Computed values

With HSE, we obtain for TlAsTe2 (space group R3m) a V/N of 31.0 Å3/atom.

With optB88-vdW, we obtain for Ta₂PtPd (space group Cmmm, no. 65) ((001)-plane biaxial strain: +1%) a V/N of 16.6 Å3/atom.

With r²SCAN, we obtain for BaCaPt2O6 (space group Amm2) a V/N of 12.6 Å3/atom.

With GGA-PBEsol, we obtain for Sc₂HfZrN₂O₄ (space group C2, no. 5) a calculated bandgap energy of 2.12 eV.

Calculations on RbCuO2 (space group Cmcm) with HSE06+BSE yield an Eb (lowest direct exciton) of 2.701 eV and a photon energy of the first optically allowed exciton resonance of 2.559 eV.

With mBEEF, we obtain for Mg₂Pb₄TeSSe₄ (space group C2/m, no. 12) a hole effective mass (harmonic mean over directions) of 0.217 m_0.

Calculations on Cs₂RbAsF₆ (space group Fm3̄m, no. 225) (under uniaxial strain of +1.6% in the [110] direction, other dimensions fixed) with DD-RSH-CAM yield a calculated direct gap Eg,dir of 8.524 eV.

With r²SCAN, we obtain for scheelite-type strontium tungstate (uniaxially strained by +0.8% along [110]) (remark: without LO-TO splitting) a highest optical phonon frequency at Γ of 932 cm⁻¹. Measurements on unstrained SrWO4 (I41/a) find a highest zone-centre phonon of 921 cm⁻¹ (room-temperature Raman scattering).

Calculations on Pb3SnS2Se2 (space group Cmmm) (at 4 GPa) with HSE yield a calculated bandgap energy of 0.00 eV.

With HSE, we obtain for In₅Ga₂P₅As₂ (space group R3m, no. 160) a V/N of 24.9 Å3/atom.

With GGA-PBEsol, we obtain for BaRuZnGe₂ (space group I4̄m2, no. 119) a heat of formation of -0.32 eV/atom.

Calculations on PbMg4Te3Se2 (space group C2/m) with PET-MAD-S 1.6 (machine-learned potential) yield a heat of formation of -1.01 eV/atom.

With r²SCAN, we obtain for 15R-silicon carbide (uniaxially strained by +0.8% along [112̄0]) a calculated direct gap Eg,dir of 3.663 eV. As measured, unstrained SiC (3C, F-43m) has a smallest direct gap of 6.0 eV (298 K).

Calculations on In2Al2NP3 (space group Amm2) (-1.5% biaxial strain in the (001) plane) with HISS yield a calculated direct gap Eg,dir of 0.421 eV, an E_strain of 3.985 meV per atom and a mean biaxial stress (tension positive) of -2.181 GPa.

With HSE, we obtain for TaSi₂C₃ (space group P3m1, no. 156) (uniaxially strained by +2% along [0001]) a V/N of 11.7 Å3/atom.

Calculations on Ga₂BP₃ (space group P3m1, no. 156) with LDA yield a lowest zone-center optical phonon frequency (negative if imaginary) of 75.47 cm⁻¹.

Calculations on Cs₂GeCl₅Br (space group I4mm, no. 107) with PET-OMat-S+D3(BJ) (machine-learned potential) yield a V/N of 31.1 Å3/atom.

Calculations on ZrAl3-type Pd₃In ((100)-plane biaxial strain: -1%) with HSE yield a lowest zone-center optical phonon frequency (negative if imaginary) of 100.7 cm⁻¹.

Calculations on ordered Al₀.₅In₀.₃₇₅Ga₀.₁₂₅ (space group P4/mmm, no. 123) with HSE yield a DOS near EF (about ±0.2 eV) of 0.415 states/eV per atom.

Calculations on CuNiSb (space group P4/nmm, no. 129) with PET-OMat-S (machine-learned potential) yield a lowest zone-center optical phonon frequency (negative if imaginary) of 91.25 cm⁻¹.

With r²SCAN+rVV10, we obtain for stannite Ag₂ZnSnTe₄ (remark: doubtful: it includes the strain energy of another functional's geometry) a heat of formation of -0.22 eV/atom.

Calculations on yttrium niobate (space group I4₁/amd, no. 141) with r²SCAN yield a V/N of 14.6 Å3/atom. In the lab, YNbO4 (C2/c) shows a volume of 12.22 Å³/atom (diffraction).

With GGA-PBEsol, we obtain for Na₃LiCl₂I₂ (space group C2, no. 5) a heat of formation of -1.56 eV/atom.

Calculations on strontium digallide (space group I4₁/amd, no. 141) with r²SCAN yield a heat of formation of -0.56 eV/atom.